Simulation summary

With r²SCAN, we obtain for La3MgBi5 intermetallic in P6_3/mcm, hexagonal a magnetization M of 0.00 Bohr magnetons per atom. With r²SCAN, we obtain for In6Ga intermetallic in Pbcm, orthorhombic a volume of 25.4 Å³ per atom. With r2SCAN+rVV10, we obtain for CuCdBS3 in Cc, monoclinic a crystallographic density Dx of 4.26 g/cm^3, an energy relative to competing phases of 62 meV atom⁻¹ and an E_coh per atom of 3.99 eV atom⁻¹. With HSE, we obtain for Cr(SO4)F in C2/c, monoclinic a magnetization M of 0.00 Bohr magnetons per atom. With r²SCAN, we obtain for MgZn2As2 (magnesium zinc arsenide) in P-3m1, trigonal (temperature: 300) a largest principal value of the r2SCAN BTE lattice thermal conductivity tensor at 300 K of 2.74 W/m-K, a κL (avg., isotopically pure, 300 K, r2SCAN-BTE) of 2.44 W/m-K, a four-phonon scattering rate of heat-carrying phonons normalized to their total rate at 300 K (Boltzmann equation, r2SCAN functional) of 11.1 %, a mean free path above which phonons carry half of the heat at 300 K (Boltzmann transport, r²SCAN) of 12.0 nm, an a-axis lattice thermal conductivity at 300 K (r2SCAN, phonon BTE) of 2.74 W/m-K and a κL along b at 300 K (r2SCAN, phonon BTE) of 2.74 W/m-K. With r²SCAN, we obtain for Cs6PtBi2 in R-3m a crystallographic density Dx of 5.45 g/cm^3, an energy relative to competing phases of 84 meV atom⁻¹, an E_coh per atom of 1.97 eV atom⁻¹ and a DOS at the Fermi level of 0.17 per eV per atom. With the Boltzmann equation for a metal (r2SCAN, scaled by Ziman's formula, with PBEsol's spin-orbit correction), we obtain for ordered Hf0.5Zr0.5Os in P4/mmm, tetragonal an electron-phonon resistivity at 77 K in the Ziman approximation of 0.73 μΩ cm. Calculations on ordered BeSe0.2S0.8 in I-4, tetragonal (temperature: 300) with Boltzmann equation in PET-MAD, on a structure that the potential relaxed and DFT didn't yield a wave-like tunneling fraction of κL at 300 K from the Boltzmann transport equation with a machine learning potential of 0.23 %, a proportion of heat-carrying phonon scattering due to 4-phonon interactions at 300 K (Peierls-Boltzmann equation, machine-learning force field) of 3.4 %, a Λ at κ_cum/κL = 0.5 (MLP-based phonon BTE, 300 K) of 277.6 nm, a lattice thermal conductivity along the a axis at 300 K from the Boltzmann transport equation with a machine learning interatomic potential of 60.65 W/m-K, a phononic thermal conductivity κph parallel to the crystallographic b axis at 300 K from the BTE with a machine learning potential (MLP) of 60.65 W/m-K and a lattice contribution to the c-axis thermal conductivity at 300 K from Boltzmann transport theory with a machine learning potential (MLP) of 57.06 W/m-K. With r²SCAN, we obtain for NiCuAl4 intermetallic in P4/mmm, tetragonal an E_f of -0.34 eV atom⁻¹. With r2SCAN+rVV10 with the gap of HSE06, with independent particles, we obtain for La16As2O16Te3Se2 in C2/m, monoclinic an extinction coefficient k of the film at 193 nm of 1.20 and a film n at 193 nm of 2.52. Calculations on In4B9Se9 in P-1, triclinic with r²SCAN yield a modulus of rigidity of 6 GPa and a Young's modulus (Y) of 15 GPa. Calculations on ordered Sn0.5Si0.5 in F-43m, cubic with r²SCAN yield a volume of 27.2 Å³ per atom. With HSE, we obtain for WSeS in Cm a calculated VBM–CBM gap of 1.54 eV. As measured, WSeS (P3m1) has an optical gap of 1.9 eV (film, 1 layer, 0 K, photoluminescence). Calculations on ReNBr2 in Imm2, orthorhombic with vdW-DF-cx yield a crystallographic density Dx of 6.92 g/cm^3 and an energy relative to competing phases of 178 meV atom⁻¹. With r2SCAN+rVV10, we obtain for ZnIn2TeS3 in P2/m, monoclinic a K0 of 37 GPa. With r2SCAN, Reuss's bound at 300 K, we obtain for Zn4Be3Si3O13 in P-43n, cubic a bulk modulus in the Reuss approximation at T = 300 K from the r2SCAN meta-GGA of 139.4 GPa. Calculations on MgFeScO4 (magnesium iron scandium oxide) in P4_122, tetragonal with r2SCAN+U yield a modulus of rigidity of 82 GPa and a Young's modulus (Y) of 212 GPa. With r²SCAN, we obtain for beta-Nb2C a volume of 14.1 Å³ per atom. With r²SCAN, we obtain for Sm3AgSiSe3S4 in P6_3, hexagonal (remark: 4f moments left out) a magnetization M of 0.00 Bohr magnetons per atom. Calculations on Li3Mg2ZnAs3 in I-4m2 with r²SCAN yield a crystallographic density Dx of 3.55 g/cm^3, an energy relative to competing phases of 12 meV atom⁻¹ and an E_coh per atom of 2.82 eV atom⁻¹. Calculations on Zr4Nb4Ni in Cmcm with r²SCAN yield a volume of 19.2 Å³ per atom. Calculations on the (111) surface of Ra8Hg4Sn3Bi in Pm-3m (another cut) with GGA-PBEsol yield a γ_surf of 0.43 J/m^2. With r²SCAN, we obtain for quaternary Heusler VMnCoAl in F-43m, cubic a magnetization M of 0.00 Bohr magnetons per atom. With HSE06+D3, we obtain for YBO3 in P2_12_12_1, orthorhombic a calculated smallest direct band-gap energy Eg,dir of 7.10 eV, a crystallographic density Dx of 4.27 g/cm^3 and an energy relative to competing phases of 57 meV atom⁻¹.